First-principles data

formula  symmetry  theory  calculated band gap [eV]  measured
PbTe  P63/mmc  r2SCAN+rVV10  0.8  PbTe (phase not stated): band gap 0.31 eV (300 K, at L point)
Rb2AuPO4  #9  r²SCAN  3.9  -
rock salt GeS  -  HSE06  0.1  GeS (orthorhombic): band gap 1.6 eV (indirect)
TlBa2NbO6  #225  G0W0 with spin-orbit coupling  4.1  -
Pb2S5  #5  HSE06  1.8  -
Zn4Ge3Se10  I-42d  HSE06  2.4  -
KSiH3  #11  HSE06  2.8  -
GaSiCN  #156  DD-r2SCANH with spin-orbit coupling  4.5  -
NaSrScBr6  #163  HSE06  4.6  -
Cs5SnBi2P  #14  r2SCAN+rVV10  0.4  -
Ga2Te5  P4/mcc  HSE06  0.0  Ga2Te5 (I4/m): smallest direct gap 1.36 eV (film, optical absorption corrected for scattering)
Ni3CdZn2Al12  #123  PBEsol  0.0  -
Nb2O3F3  R-3m  r2SCAN+rVV10  0.0  -
CaGaSiAs3  Cc  r2SCAN+rVV10  1.4  -
Zn3Ru8Te19  Cmc21  HSE06  0.6  -
Sr16Al8Ta3Nb5O48  #166  HSE06  4.7  -